DFT results

[CHGNet 0.3.0 (machine-learned potential)] B2 RuAl, -1.5% biaxial strain in the (001) plane (remark: without LO-TO splitting): highest-frequency Γ mode without LO–TO splitting = 160 cm-1
[revPBE] zincblende GaAs, +3% biaxial strain in the (001) plane (remark: without LO-TO splitting): highest-frequency Γ mode without LO–TO splitting = 241 cm-1 [measured: unstrained GaAs (F-43m): highest zone-centre phonon 267.5 cm⁻¹ (zone-centre TO phonon)]
[PBE] Al2NP (space group P3m1, no. 156), +2.4% biaxial strain in the (0001) plane, other dimensions held (remark: without LO-TO splitting): highest-frequency Γ mode without LO–TO splitting = 606 cm-1
[PET-OMat-S (machine-learned potential)] PbCdSeTe (space group R3m), at 8 GPa (remark: without LO-TO splitting): highest-frequency Γ mode without LO–TO splitting = 164 cm-1
[PET-MAD-S 1.6 (machine-learned potential)] YGaSe2H2 (space group Pmm2, no. 25) (remark: without LO-TO splitting): highest-frequency Γ mode without LO–TO splitting = 1166 cm-1
[PET-MAD-S 1.6 (machine-learned potential)] ordered Mg0.5Zn0.5O (space group P-3m1, no. 164) (remark: without LO-TO splitting): highest-frequency Γ mode without LO–TO splitting = 670 cm-1
[PBE] TiTaC2 (space group P4/mmm, no. 123) (remark: without LO-TO splitting): highest-frequency Γ mode without LO–TO splitting = 622 cm-1
[PBE] InAl2PAs2 (space group Imm2, no. 44), +1.2% biaxial strain in the (010) plane (remark: without LO-TO splitting): highest-frequency Γ mode without LO–TO splitting = 408 cm-1
[LDA] B11 TiAg (space group P4/nmm, no. 129) (remark: without LO-TO splitting): highest-frequency Γ mode without LO–TO splitting = 313 cm-1
[GFN1-xTB (tight binding)] GaAl2As3 (space group P3m1, no. 156), +2.4% biaxial strain in the (0001) plane, other dimensions held (remark: without LO-TO splitting): highest-frequency Γ mode without LO–TO splitting = 331 cm-1
[SevenNet-0+D3(BJ) (machine-learned potential)] cuprite (Cu2O) (remark: without LO-TO splitting): highest-frequency Γ mode without LO–TO splitting = 615 cm-1 [measured: highest zone-centre phonon 637 cm⁻¹ (Γ4- (Γ15-) mode)]
[PBEsol+D3] 3C-SiC, +1.5% biaxial strain in the (001) plane, other dimensions held (remark: without LO-TO splitting): highest-frequency Γ mode without LO–TO splitting = 787 cm-1 [measured: unstrained SiC (3C (zinc blende), F-43m): highest zone-centre phonon 797.5 cm⁻¹ (292 K, FTIR reflectance)]
[PBE] c-HfO2 (remark: without LO-TO splitting): highest-frequency Γ mode without LO–TO splitting = 568 cm-1 [measured: HfO2 (monoclinic, P21/c): highest zone-centre phonon 774 cm⁻¹ (highest Raman-active mode, Raman spectroscopy)]
[PBE+D3(BJ)] HfSe2 (space group P-3m1, no. 164), at 2 GPa (remark: without LO-TO splitting): highest-frequency Γ mode without LO–TO splitting = 227 cm-1
[PET-OMat-S (machine-learned potential)] Ti3Mn3InSb (space group Amm2, no. 38) (remark: without LO-TO splitting): highest-frequency Γ mode without LO–TO splitting = 284 cm-1
[PBEsol] gray tin (Sn) (remark: without LO-TO splitting): highest-frequency Γ mode without LO–TO splitting = 183 cm-1 [measured: Sn (alpha (diamond cubic), Fd-3m): highest zone-centre phonon 196.7 cm⁻¹ (film, 300 K, Raman mapping)]